Calculated properties

| formula | space group | system | theory | remark | result | experimental value |
|---|---|---|---|---|---|---|
| ZnGa2Se4 | Pmm2 | - | DFT (r2SCAN) | - | density-of-states mass of the electrons 0.15 mₑ; electron mass in the lightest direction 0.14 mₑ; electron mass in the heaviest direction 0.18 mₑ; electrons' distance to the next band at their edge 1.36 eV; density-of-states mass of the holes 1.85 mₑ; hole mass in the lightest direction 0.30 mₑ | - |
| NaMgCoH6 | F-43m | - | DFT-PBEsol | - | largest coupling of a shear thickness vibration 14.9 %; largest transverse coefficient e31,f of a clamped film 0.95 C/m²; largest harvesting figure e31,f²/ε 6.9 GPa | - |
| InPb | R-3m | - | linear response in PBEsol | - | electron-phonon coupling λ 1.10 | - |
| Mg2ZnIn | P4/mmm | - | DFT-PBEsol | - | net moment 0.00 μB per atom | - |
| La3AgSiSe7 | P63 | temperature: 300 | Boltzmann equation in PET-MAD, on a structure that the potential relaxed and DFT didn't | - | mean lattice thermal conductivity at 300 K by the Boltzmann equation in a learned potential 1.12 W/(m K); lattice thermal conductivity in its best direction at 300 K by the Boltzmann equation in a learned potential 1.58 W/(m K); lattice thermal conductivity in its worst direction at 300 K by the Boltzmann equation in a learned potential 0.88 W/(m K); ratio of the best direction's lattice thermal conductivity to the worst's at 300 K by the Boltzmann equation in a learned potential 1.80; mean lattice thermal conductivity with one isotope of each element at 300 K by the Boltzmann equation in a learned potential 1.13 W/(m K); mean width of the phonons, as a share of their frequency, at 300 K by the Boltzmann equation in a learned potential 2.3 % | - |
| AgAlTe2 | Pmc2_1, #26 | - | r2SCAN with spin-orbit coupling | - | spin splitting at the valence edge in r2SCAN 2 meV; Rashba coefficient of the valence edge in r2SCAN 0.20 eV Å; share of the valence edge's spins on one axis in r2SCAN 97 %; overall share of the valence edge's spins on one axis in r2SCAN 96 %; spin splitting at the conduction edge in r2SCAN 0.000 meV | - |
| Cu2P | Fm-3m | - | a learned potential, quasi-harmonic to first order, on a structure that the potential relaxed and DFT didn't | - | mean linear thermal expansion at 300 K by a learned potential 15.4 10⁻⁶/K; mean linear thermal expansion from 300 to 1000 K by a learned potential 16.3 10⁻⁶/K; mean Grüneisen parameter at 300 K by a learned potential 2.03; thermal pressure coefficient at 300 K by a learned potential 5.70 MPa/K; thermal expansion along a at 300 K by a learned potential 15.4 10⁻⁶/K; thermal expansion along b at 300 K by a learned potential 15.4 10⁻⁶/K | - |
| Al2Li3O12Ta3 | R3, #146 | - | DFT (r2SCAN) | - | volume 9.9 Å³ per atom | - |
| Mo3NaO10Rb | Pnma, #62 | - | DFT (r2SCAN) | - | energy of formation -2.19 eV per atom | - |
| CuNaTe | P-6m2, #187 | - | r2SCAN+rVV10 | - | volume 24.2 Å³ per atom | CuNaTe (P4/nmm): volume = 22.73 Å³/atom (diffraction) |
| BaH6NaRh | F-43m, #216 | - | DFT (r2SCAN) | without LO-TO splitting | top optical phonon 1900 cm⁻¹ | - |
| GeSb2Se4 | R-3m, #166 | - | DFT (r2SCAN) | without LO-TO splitting | top optical phonon 208 cm⁻¹ | - |